Task: estimate the PBE result for Mg3HgSTe3 (space group Pmm2, No. 25) (uniaxially strained by +1% along [100]).
Answer: me* 0.16 m_0

Task: estimate the PBEsol result for w-BN (+3% strain along [11-20], no Poisson relaxation).
Answer: softest optical mode frequency at q = 0 (negative if unstable) 464.0 cm^-1 and mean electronic dielectric constant ε∞ 4.672
In the lab, unstrained BN (zincblende, F-43m) shows an electronic permittivity of 4.5.

Task: estimate the SevenNet-l3i5 (machine-learned potential) result for YLuO3 (space group P3m1, No. 156).
Answer: heat of formation -3.5 eV/atom

Task: estimate the PBE+U result for KMnTiO4 (space group Pmc2_1, No. 26).
Answer: a 2.947 Å, unit-cell edge length b 11.34 Å and lattice constant c 10.61 Å

Q: What does MACE-MPA-0 (machine-learned potential) give for Al3GaS6 (space group R3, No. 146) (uniaxially strained by +0.75% along [0001])?
A: The E_strain is 0.434 meV per atom and the uniaxial tensile stress (negative in compression) is 1.040 GPa.

Task: estimate the LDA result for LaRh3B2 (space group P6/mmm) (remark: doubtful: it includes the strain energy of another functional's geometry).
Answer: heat of formation -0.7 eV/atom

Q: What does r2SCAN give for rock-salt HfN (+3% biaxial strain in (001), no Poisson relaxation)?
A: The electronic density of states near the Fermi level (within about 0.2 eV) is 0.310 states/eV per atom, the average Fermi velocity is 10.60 10⁵ m/s and the mean in-plane stress (negative in compression) is 18.18 GPa.

Q: What does PBEsol+D3(BJ) give for InBAsSb (space group R3m, No. 160)?
A: The cell volume per atom is 22 Å³ per atom.

Task: estimate the PBE result for rock-salt LaP.
Answer: cell volume per atom 28 Å³ per atom
In experiments on it, the volume is 27.34 Å³/atom (diffraction).

Task: estimate the PBE+D3 result for rock-salt LuTe (space group Fm-3m, No. 225).
Answer: electronic density of states near the Fermi level (within about 0.2 eV) 0.557 states/eV per atom and average Fermi velocity 8.135 10⁵ m/s

Task: estimate the PET-OMAD-S (machine-learned potential) result for PtMoS4 (space group P-6m2) (remark: doubtful: it includes the strain energy of another functional's geometry).
Answer: heat of formation -0.4 eV/atom

Task: estimate the rVV10 result for H4FePtO4 (space group P2/m).
Answer: mean Pt-site bond distance (CN = 6) 2.319 Å